Crystal; Space group; Case; Functional; Remark; Result; lab value
Sb₂Se₃ (diantimony triselenide); Pnma, no. 62; -; PBE0@PBE; -; computed band gap 1.87 eV; band gap = 1.2 eV (300 K)
Y₂GeSiO₇; Cm, no. 8; chlorine atom occupying an oxygen lattice site (site 5 of 5), on 1 of 21 sublattice sites; revPBE; doubtful: it includes the strain energy of another functional's geometry; substitution energy 5.12 eV; -
In₃Ga₂P₃Sb₂; Cm, no. 8; neutral phosphorus on the gallium site (site 2 of 2), simulation box of 30 atoms; PBE; -; computed gap between filled and empty levels 0.000 eV; -
SnSiO4; C2221; -; PBEsol; -; mean electron effective mass 0.54 m_e; -
SbI₃Cl₃F₅; P1, no. 1; -; PBE+D3(BJ); -; "density 3.622 g/cm³; mean distance to the nearest neighbour 2.135 Å; mean distance from Cl to its nearest neighbour 2.353 Å; mean distance from F to its nearest neighbour 1.970 Å"; -
VCl3; R-3; sheet, 1 layer; PBE+D3(BJ); -; "mean distance to the nearest neighbour 2.371 Å; height between the outermost atoms 2.735 Å; lattice constant a 5.940 Å"; -
(010) CoCuSi₂ surface; Pmn2₁, no. 31; 10.4 Å thick film; PBE; -; "mean distance to the nearest neighbour 2.311 Å; distance between the film's outermost nuclei 9.198 Å; shortest distance between two atoms 2.248 Å"; -
NaSn₂As₂; R3̄m, no. 166; -; PBE; -; "lattice constant a 4.068 Å; lattice constant c 28.05 Å; density 5.084 g/cm³; mean distance to the nearest neighbour 2.801 Å; shortest distance between two atoms 2.721 Å"; a = 4.006, c = 27.581 Å (diffraction)
Sc2YInO6; R3; -; r2SCAN; -; volume 12.6 Å³/atom; -
(112̄0) Al₂PAs surface; R3m, no. 160; 9.9 Å thick film; HSE06@PBE; -; computed band gap 1.50 eV; -
CdI2-type hafnium(IV) sulfide; -; neutral hafnium-site vacancy, biaxial ε∥ = -3% on (0001), 27 atoms/cell; PBE+D3(BJ); doubtful: the cell, or its vacuum, may be too small for this result; "mean outward shift of the defect site's first shell of neighbours 0.074 Å; largest shift of a host atom 1.051 Å"; -
(110) zinc blende gallium mononitride surface; -; 8.0 Å thick film; PET-OMat-S (machine-learned potential); -; surface energy 1.75 J/m2; -